Simulation summary

With GGA-PBEsol, we obtain for orthorhombic Ti3Pt2NiSi3 (titanium platinum nickel silicide) in Imm2, orthorhombic an average volume per atom of 16 Å^3/atom. Calculations on monoclinic TaIr5 intermetallic in C2/m, monoclinic with r²SCAN yield a Debye temperature from elastic wave velocities of 416.0 K. With r²SCAN, we obtain for orthorhombic Mn2Fe3Al3 intermetallic in Pmmm, orthorhombic a net magnetization of 1.6 μB per atom. With HSE06+D3(BJ), we obtain for triclinic ZnAs2F12 in P-1, triclinic (at 3 GPa) a computed Eg of 7.0 eV. With GGA-PBEsol, we obtain for ScFeGe in I4/mmm (no spin) a density of states N(E) averaged over approximately EF ± 0.4 eV of 0.624 states/eV per atom and an energy difference E − E(FM start) of 1.02 meV per Fe atom. With r²SCAN, we obtain for hexagonal MnCoGe (manganese cobalt germanide) in P63/mmc, hexagonal (remark: doubtful) an average volume per atom of 13 Å^3/atom. With GGA-PBEsol, we obtain for InSbS2 in C2/m an average volume per atom of 26 Å^3/atom. Calculations on As4Te2S in R-3m with vdW-DF3-opt2 yield an average volume per atom of 24 Å^3/atom. Calculations on Ga2B2N3Sb in P3m1 with LDA yield a density of states N(E) averaged over approximately EF ± 0.2 eV of 0.180 states/eV per atom. As measured, unstrained TiO2 (Pnma) has a volume of 11.43 Å³/atom (diffraction). With SevenNet-0 (machine-learned potential), we obtain for ramsdellite TiO2 in Pnma (+1% biaxial strain in the (100) plane) an average volume per atom of 12 Å^3/atom. With HSE, we obtain for trigonal RuNb3C2N2 in P3m1, trigonal a computed Eg of 0.0 eV. With HSE, we obtain for cubic VGaF3 (vanadium gallium fluoride) in Pm-3m, cubic (+1% biaxial strain in the (001) plane) a net magnetization of 0.0 μB per atom. Calculations on NiPdZn10 in Imm2 with LDA yield a density of states N(E) averaged over approximately EF ± 0.4 eV of 0.284 states/eV per atom. Calculations on trigonal Mn6CO2 in P-31m, trigonal (at 10 GPa) with r²SCAN (remark: doubtful) yield a C44 of 52.00 GPa, a polycrystalline Poisson's ratio ν (Hill average) of 0.336, a longitudinal sound speed in the polycrystalline material of 6.143 km s⁻¹, a transverse elastic wave velocity in the polycrystal of 3.055 km s⁻¹ and a Debye temperature from elastic wave velocities of 462.6 K. With BEEF-vdW, we obtain for Sc4FePt in P4/mmm a formation energy from the elements of -0.4 eV/atom. With PET-OMat-S (machine-learned potential), we obtain for cubic In4Sn4Bi3Sb (indium tin bismuth antimonide) in P-43m, cubic (at 2 GPa) an average volume per atom of 33 Å^3/atom.